DFT results

TiMoTe4, sheet
functional: hybrid DFT (HSE06)
remark: doubtful: this k-mesh is coarse for a metal
electron work function: 4.82 eV

Y2OTe2 (P-6m2), uniaxial [0001] strain of -2%
functional: GW (G0W0@PBE)
calculated lowest direct bandgap: 1.900 eV

gadolinium oxybromide (P4/nmm), biaxial ε∥ = -1%, (001) plane
functional: hybrid DFT (HSE06)
largest atomic spin magnetic moment: 6.848 μB

Li2SrSnS4 (I-42m), uniaxial [100] strain of -1.2%
functional: GW (G0W0@PBE)
calculated E_gap: 3.95 eV
experiment: unstrained Li2SrSnS4 (I-42m): band gap 3.1 eV (powder, optical absorption edge)

Zr4CdAlC2 (P-6m2)
functional: PET-OMat-S (machine-learned potential)
formation enthalpy: -0.65 eV atom⁻¹

D022 NbPd3, in the NbAl3 lattice
functional: DFT-PBE
ρλ figure of merit for basal-plane transport: 9.267 10⁻¹⁶ Ω m²

InGaAsSb (Pmm2), uniaxial [100] strain of -1.2%
functional: DFT-PBE
strain-induced change in total energy: 0.969 meV/atom
σ_uniaxial (tensile > 0): -0.842 GPa

Pt2SSe3, sheet, +1.2% biaxial strain in its plane
functional: DFT-PBEsol
calculated lowest direct bandgap: 1.460 eV